Simulation summary

compound  space group  case  experimental value  theory  remark  result
La4P2Br3  P-3m1  -  -  DFT-r2SCAN  -  ρ(300 K) for 8 nm × 8 nm wire from r2SCAN 62.9 μΩ-cm
natroxalate (disodium oxalate)  -  (11-1) slab  -  r2SCAN+rVV10  -  IP 6.14 eV
Ba4Ta25O40  #10  -  -  DFT-r2SCAN  -  formation enthalpy -2.72 eV per atom
Sr2Zr7O16  #148  -  -  r2SCAN+rVV10  -  atomic volume 12.7 A^3/atom
HfTa2C3  #164  -  -  r2SCAN, with independent particles  -  optical constant k of the film at 193 nm 2.10; film n at 193 nm 2.11
K4BeAs2  #166  -  volume 34.33 Å³/atom (diffraction)  r2SCAN+rVV10  -  atomic volume 33.6 A^3/atom
Cs2SiS3  C2/m  -  -  r2SCAN+rVV10  -  G 8 GPa; tensile modulus 22 GPa
AgPtPS2  P21/c  element: S  -  the Bethe-Salpeter equation for an X-ray absorption spectrum (on r2SCAN's bands)  at one of S's 2 sites  BSE absorption cross-section at the first S K-edge peak 0.33 Mb
Y3AgN  Imma  (130) surface  -  DFT-r2SCAN  -  WF 2.78 eV
Hf2ZrN4  Cmcm  -  -  r2SCAN's bands fitted to HSE06's (with spin-orbit coupling)  -  Eg of the adopted band structure in HSE06 with spin-orbit interaction 0.72 eV
Cu2ZnSiTe3S  Cm  -  -  DFT-HSE06  -  computed electronic band gap 1.11 eV
Zr6ZnPb2  P-62m  -  -  DFT-r2SCAN  -  net magnetic moment μ 0.00 μB/atom